Calculated properties

According to HSE06@PBE, Li3Na3P2 (P3m1, #156) has a calculated minimum vertical band gap of 1.807 eV.
At the HSEsol level, GaAuCl4 (C2/m, #12) shows a calculated minimum vertical band gap of 2.620 eV.
At the DFT-LDA level, Al2PAs (R3m, #160) (-1.5% axial strain in the [1-100] direction) shows a calculated minimum vertical band gap of 2.064 eV.
At the DFT (PBE) level, SrO2 (strontium dioxide) (I4/mmm, #139) (at the lattice parameters of SrN2) shows a calculated minimum vertical band gap of 2.604 eV.
At the PBE0 level, willemite-II trisilicon tetranitride shows a calculated minimum vertical band gap of 6.382 eV. In the lab, Si3N4 (γ, spinel, Fd-3m) shows a band gap of 5.05 eV.
According to HSE06@PBE, matlockite-type SrFCl (P4/nmm, #129) has a calculated minimum vertical band gap of 7.389 eV.
At the rev-vdW-DF2 level, W3MoTe8 (P-6m2) (-1.5% biaxial strain in the (0001) plane) shows a calculated minimum vertical band gap of 1.016 eV.
According to DFT (PBE), scheelite zirconium orthogermanate has a calculated minimum vertical band gap of 3.916 eV.
According to DFT (PBE), TiSnBa2O6 (P4/mmm, #123) (Pmmm prior to relaxation) has a calculated minimum vertical band gap of 1.992 eV.
At the hybrid DFT (HSE06) level, AlScN2 (R-3m, #166) shows a calculated minimum vertical band gap of 3.932 eV.
According to PW91, Cs2AgGaCl6 (P-3m1) (+2.4% uniaxial strain along [0001]) has a calculated minimum vertical band gap of 2.470 eV.
According to DFT (PBEsol), B20 iron monosilicide (remark: doubtful: the gap is so narrow that the bands may be crossed or inverted) has a calculated minimum vertical band gap of 0.145 eV. In the lab, FeSi (P213) shows a smallest direct gap of 0.07 eV (cubic FeSi (B20), single crystal, 7 K, spectroscopic ellipsometry).